tetragonal ordered NbW0.8Mo0.2 (P4/mmm, no. 123) was studied in HSE06 hybrid DFT (remark: doubtful: it includes the strain energy of another functional's geometry), where its E_f equals -0.05 eV per atom.
A neutral C vacancy (next to 1 Ta and 5 Ti) in TaTi4C5 (I4/m) (30-atom cell, from the pure elements) was studied in r²SCAN+rVV10, where its formation energy E_f equals 0.96 eV.
The (0001) surface of Cu3In (P63/mmc) (10.7 Å film) was studied in r2SCAN meta-GGA, where its E_vac − EF equals 4.67 eV.
Within r2SCAN meta-GGA, a neutral nickel vacancy defect (Vac_{Ni}) (12-fold site) in tetragonal MgNi3 (P-4m2, no. 115) (periodic cell with 24 atoms) is found to have an average outward movement of the atoms coordinating the defect site of -0.012 Å and a maximum atomic displacement in the host lattice of 0.098 Å.
Within GGA-PBEsol, the rhombohedral IrCo2Ag(11-20) surface (R-3m, no. 166) (5.3-Å-thick slab) is found to have an E_vac − EF of 4.65 eV.
The (100) surface of BaCuGa3 (I4mm) (6.6 Å film) was studied in HSE06 hybrid DFT (remark: doubtful: it includes the strain energy of another functional's geometry), where its surface formation energy equals 0.79 J m-2.
In the lab, CdGa4Sb4Te (alloy, F-43m) shows a band gap of 0.8 eV (300 K, handbook value). Within HSE06 hybrid DFT, CdGa4Sb4Te (Cm) is found to have a computed energy band gap of 0.64 eV.
Within vdW-DF-cx, a sheet of trigonal IrNi3Se8 (P-3m1, no. 164) (3 layers thick) is found to have an E_vac − EF of 5.25 eV.